When baddeleyite-type hafnium dioxide is calculated with RPBE, the formation energy from the elements is -3.27 eV per atom. Measurements on it find a formation enthalpy of -1144.7 kJ/mol (monoclinic, 298 K). When tetragonal rutile stannic oxide is calculated with revPBE, the V/N is 12.8 Å³/atom. Experiment gives it a volume of 11.91 Å³/atom (diffraction). When powellite (calcium molybdate) is calculated with r2SCANh (remark: without LO-TO splitting), the highest optical phonon frequency at Γ is 916 cm^-1. In experiments on it, the highest zone-centre phonon is 879 cm⁻¹ (spontaneous Raman). We ran vdW-DF2 on osmium dioxide (P42/mnm) and found that its calculated E_gap is 0.00 eV.